Computed values

Calculations on InB7P8 (Pmm2) (at 6 GPa) with GFN1-xTB (tight binding) (remark: doubtful: it relaxed to a cell whose proportions differ from the given one's by over 8%) yield a N(E) within ~0.4 eV of EF of 0.121 states/eV per atom.
With SevenNet-l3i5 (machine-learned potential), we obtain for hexagonal MoP (+1.2% biaxial strain in the (0001) plane) an average volume per atom of 14.8 A^3/atom. When unstrained MoP (P-6m2) is measured, the volume is 14.35 Å³/atom (diffraction).
Calculations on KLaSn2O6 (P4/mmm) (+1.6% biaxial strain in the (001) plane) with PET-OMat-S (machine-learned potential) yield an average volume per atom of 14.2 A^3/atom.
With MACE-MPA-0 (machine-learned potential), we obtain for SnSi4 (Cm) (+2.4% biaxial strain in the (001) plane) an energy relative to the unstrained structure of 11.62 meV per atom and a mean in-plane stress (negative in compression) of 3.272 GPa.
With PBE+D3(BJ), we obtain for WRuO4 (P-6m2) a wavenumber of the lowest-lying optical phonon at the Brillouin zone centre (negative if imaginary) of -449.8 cm-1.
Calculations on Sn2GeSeTe2 (P-3m1) (-0.5% biaxial strain in the (10-10) plane) with PBE yield a cell parameter along the c axis of 10.60 Å, a calculated density of 6.178 g/cm3, a mean nearest-neighbor separation of 3.018 Å, a minimum distance from Sn to its nearest neighbors of 3.025 Å, a longest center-to-vertex distance in the Sn coordination polyhedron of 3.167 Å and a strain perpendicular to the (10-10) plane of 0.381 %.
With PBEsol, we obtain for Sn2SiGeO8 (Cmmm) (at 4 GPa) a computed direct gap Eg,dir of 1.624 eV.
Calculations on NaCrSe2 (R-3m) with LDA yield a largest single-site spin moment (m_max) of 3.137 Bohr magnetons. Measurements on it find an ordered moment of 2.3 μB (for Cr, neutron diffraction).
With PET-OMAD-S (machine-learned potential), we obtain for ScInSe3 (I-4m2) (+3% biaxial strain in the (001) plane) an energy relative to the unstrained structure of 15.41 meV per atom and a mean in-plane stress (negative in compression) of 2.973 GPa.
Calculations on Hf2Ni2GeSi3 (Pm) with PBE yield an average volume per atom of 15.4 A^3/atom.
Calculations on Ru2FeNi (C2/m) (+2.4% biaxial strain in the (001) plane) with PBEsol yield an average volume per atom of 12.5 A^3/atom.
With PET-OMat-S+D3(BJ) (machine-learned potential), we obtain for In5Sb4Bi (R3m) (remark: without LO-TO splitting) a highest optical phonon frequency at Γ of 175 cm-1.
With r2SCAN, we obtain for MnVO3 (P2_1/c) a net spin moment of 0.00 μB per atom.
Calculations on Ag3NO4 (P-43n) with rSCAN yield a computed direct gap Eg,dir of 0.300 eV.
Calculations on MgZr3 (Pm-3m) with PBE yield a K0 of 80 GPa.
Calculations on Li2TaSbO6 (R3) with MACE-MPA-0 (machine-learned potential) yield a VRH shear modulus G of 92.90 GPa, a Hill-averaged Young's modulus of 222.7 GPa, a second-order elastic constant C11 of 227.5 GPa, a second-order elastic constant C12 of 39.40 GPa, a second-order elastic constant C13 of 83.10 GPa and a second-order elastic constant C33 of 253.6 GPa.
With PBEsol, we obtain for YBi2O4Cl (P4/mmm) (+2.25% uniaxial strain along [001]) (remark: doubtful) a harmonic mean of the directional hole effective masses of 0.878 m_e.
With SevenNet-0+D3(BJ) (machine-learned potential), we obtain for CsPbBr2Cl (P4/mmm) (+1.6% biaxial strain in the (100) plane) an average volume per atom of 41.1 A^3/atom.
Calculations on wurtzite InSb (P63mc) (-0.8% biaxial strain in the (0001) plane) with PBE yield an average volume per atom of 36.1 A^3/atom. Measurements on unstrained InSb (F-43m) find a volume of 34.12 Å³/atom (diffraction).
With PBEsol, we obtain for HfWTi2O8 (P-4m2) (remark: doubtful) a N(E) within ~0.4 eV of EF of 0.452 states/eV per atom and a spin polarisation near the Fermi level of 29.90 %.
Calculations on Cd5SSe2Te2 (R3m) with SevenNet-l3i5 (machine-learned potential) yield a formation energy of -0.55 eV/atom.
With PBE, we obtain for HfTa3C4 (Pm-3m) (+2% biaxial strain in the (111) plane) a wavenumber of the lowest-lying optical phonon at the Brillouin zone centre (negative if imaginary) of 132.1 cm-1.
With MEAM (force field), we obtain for Al3Fe (Pm-3m) (-1.2% biaxial strain in the (110) plane) an energy relative to the unstrained structure of 2.005 meV per atom and a mean in-plane stress (negative in compression) of -1.837 GPa.
Calculations on AgCoO2 (P4/mmm) (at 16 GPa) with PBE (remark: not the ground state) yield an a-axis length of 3.049 Å, a cell parameter along the c axis of 4.470 Å, a calculated density of 7.944 g/cm3, a mean nearest-neighbor separation of 2.156 Å, a minimum distance from Ag to its nearest neighbors of 2.156 Å and a longest center-to-vertex distance in the Ag coordination polyhedron of 2.235 Å.